We ran PET-OMat-S (machine-learned potential) on Ti2NbCN2 (space group I4mm) (remark: without LO-TO splitting) and found that its top zone-centre optical mode is 669 1/cm.
We ran PBEsol on the Sr₂CuSi (112̄0) surface (space group R3m) (d_slab = 8.3 Å) and found that its electronic density of states near the Fermi level (within about 0.2 eV) is 0.804 states/eV per atom.
When Ti₂FePtSb₂ (space group I4̄2d) is calculated with r2SCAN, the formation energy from the elements is -0.70 eV atom⁻¹.
When Mn substituting for Co in ScCoAl5 (space group P4/mmm) (1 in 4) is calculated with HSE06, the ΔE_sub is 2.58 eV.
When a neutral In vacancy (site 3 of 5) in Mg3AgIn12 (space group P4/mmm) (32-atom cell) is calculated with HSE06, the electronic density of states near the Fermi level (within about 0.4 eV) is 0.388 states/eV per atom.
We ran vdW-DF2 on the Ag₆Al (001) surface (space group C2/m) (d_slab = 18.8 Å) and found that its work function φ is 4.19 eV.
When Ag substituting for Mg (AgMg) (site 2 of 6) in ordered Mg₀.₇₅Zn₀.₂₅O (space group R3m) (with 5.56% silver) is calculated with r2SCAN, the total magnetization of the cell is 1 μ_B and the largest on-site spin moment is 0.382 μ_B.
When TmZnSn2 (space group P4/nmm) is calculated with r2SCAN, the formation energy from the elements is -0.41 eV atom⁻¹.
We ran HSE06 on Nb substituting for Si (NbSi) in MnP-type platinum silicide (1 of 16 replaced) and found that its ΔE_sub is 1.48 eV.
We ran GW (G0W0@HSE06) on CaCrF₅ (space group C2/c) and found that its computed energy band gap is 7.41 eV.
When Ti₂WRu (space group P4/mmm) is calculated with optB88-vdW, the electronic density of states near the Fermi level (within about 0.4 eV) is 0.871 states/eV per atom.
When CsC₂N₅ (space group C2/c) is calculated with HSE12, the computed energy band gap is 5.98 eV.
When Mn substituting for Ta (MnTa) (site 1 of 2) in TiTaC₂ (space group R3̄m) (with 25% manganese) is calculated with PBEsol, the lattice parameter a is 3.077 angstrom, the c is 59.13 angstrom, the mean dopant–neighbour distance over the 6 closest atoms is 2.068 angstrom and the ΔV/V (per-atom volumes) is -3.379 %.
We ran HSE06 on the RuSnSe (100) surface (space group P2₁/c) (d_slab = 11.8 Å) and found that its electron affinity (EA) is 3.75 eV.
When a neutral Sr self-interstitial (Srᵢ) in Sr₃Au₄Al₂ (space group C2/m) (27-atom supercell, referenced to the pure elements) is calculated with HSE06 (remark: doubtful: it includes the strain energy of another functional's geometry), the formation energy is 1.94 eV.
Experimentally, ZnSnO3 (R-3) has a band gap of 3.7 eV (powder, optical absorption). When ilmenite-type zinc metastannate (space group R3̄) is calculated with HSE06, the computed direct gap Eg,dir is 3.495 eV.
When Ti₂TaVO₈ (space group Imm2) is calculated with r2SCAN, the largest on-site spin moment is 1.576 μ_B.
We ran LDA on the PdNi₃ (010) surface (space group C2/m) (d_slab = 5.2 Å) and found that its electronic density of states near the Fermi level (within about 0.2 eV) is 1.984 states/eV per atom, its spin polarization near the Fermi level is -85.38 % and its largest on-site spin moment is 0.827 μ_B.
We ran r2SCAN on the CuCd₂InS₄ (100) surface (space group I4̄2m) (d_slab = 5.6 Å) and found that its surface formation energy is 0.92 J/m².
When Te substituting for S (TeS) in Pb₃SSe₂ (space group C2/c) (1 of 6 replaced) is calculated with HSE06 (remark: doubtful: it includes the strain energy of another functional's geometry), the ΔE_sub is 0.32 eV.
When the Cu₂CdGeSTe₃ (010) surface (space group Cm) (d_slab = 4.2 Å) is calculated with r2SCAN, the E_vac − E_VBM is 5.41 eV.
When Sn substituting for Nb (SnNb) (site 2 of 4) in Nb₆WIr (space group Amm2) (with 4.17% tin) is calculated with r2SCAN, the lattice parameter a is 4.573 angstrom, the b lattice parameter is 6.537 angstrom, the c is 9.194 angstrom, the mean dopant–neighbour distance over the 8 closest atoms is 2.865 angstrom and the ΔV/V (per-atom volumes) is 0.732 %.
When a neutral C self-interstitial (Cᵢ) in Hf₆CN (space group P3̄1c) (32-atom supercell, referenced to the pure elements) is calculated with optB88-vdW (remark: doubtful: it includes the strain energy of another functional's geometry), the formation energy is -1.89 eV.
When the AlB2-type hafnium diboride (101̄1) surface (space group P6/mmm) (d_slab = 10.6 Å) is calculated with r2SCAN, the mean distance to the closest neighbouring atom is 2.007 angstrom, the height difference between the highest and lowest nuclei in the film is 9.063 angstrom and the min. internuclear distance is 1.766 angstrom.
We ran SOGGA11 on a neutral Pd-site vacancy (VPd) in Sc₂PdAu (space group P4/mmm) (32 atoms per supercell) and found that its electronic density of states near the Fermi level (within about 0.4 eV) is 0.746 states/eV per atom.
We ran r2SCAN on a neutral W-site vacancy (VW) in NbW₂Mo₃ (space group Cmmm) (36 atoms per supercell) and found that its avg. 1NN radial relaxation around the defect (+ outward, − inward) is -0.032 angstrom and its largest displacement of a host atom is 0.118 angstrom.
When PdPt₃Ni₆ (space group Pm) is calculated with HSE06, the computed energy band gap is 0.00 eV.
When the Rb₂NaZrOF₅ (100) surface (space group I4mm) (d_slab = 9.2 Å) is calculated with HSE06, the computed direct gap Eg,dir is 5.727 eV.
We ran optPBE-vdW on the ordered Hf₂Sn₀.₅Ge₀.₅ (101) surface (space group P4/mcc) (d_slab = 8.4 Å) (remark: doubtful: it includes the strain energy of another functional's geometry) and found that its surface formation energy is 1.71 J/m².
We ran r2SCAN+SOC on Nb₃MoRu (space group Cmcm) and found that its electronic density of states near the Fermi level (within about 0.2 eV) is 0.407 states/eV per atom.
We ran HSE06 on the Ag₂ZnIn (100) surface (space group I4/mmm) (d_slab = 4.1 Å) (remark: doubtful) and found that its electronic density of states near the Fermi level (within about 0.2 eV) is 0.371 states/eV per atom.
When Ca₂ZrPbO₆ (space group R3) is calculated with PBEsol, the relative permittivity εr (electronic contribution, averaged over directions) is 5.062, the directionally averaged long-wavelength refractive index is 2.250 and the birefringence (ne − no) is -0.036.